Computed values

When a (001) film of FeCo2 (about 8 Å thick ({0001} on the underlying hexagonal axes), with Mn for the outermost Fe) is calculated with r2SCAN meta-GGA, the work function is 4.85 eV.

When a free-standing 2D crystal of Hf4 S4 Se1 Te3 is calculated with DFT (PBEsol) (remark: doubtful), the work function is 4.85 eV.

When a tetragonal B1 Re2(101) slab (I4/mcm, no. 140) (film 8.7 angstroms in thickness) is calculated with DFT-LDA, the work function is 4.95 eV.

We ran DFT (PBEsol) on the (100) surface of WMo3C4 (Imm2) (7.2 Å film) and found that its work function is 4.43 eV.

We ran DFT (PBEsol) on a free-standing 2D crystal of Nb2 S1 Se3 and found that its work function is 5.68 eV.

When a free-standing 2D crystal of orthorhombic carbon (Fmmm, no. 69) (number of layers: 3) is calculated with rVV10, the work function is 4.32 eV. In the lab, C (graphene monolayer, P63/mmc) shows a work function of 4.4 eV (monolayer, UPS).

We ran DFT (PBEsol) on the (010) surface of WIrO4 (Cmmm) (6.7 Å film) and found that its work function is 5.56 eV.

When the (001) surface of gamma-TiCu (P4/nmm) (17.8 Å film) is calculated with DFT (PBE), the work function is 4.15 eV.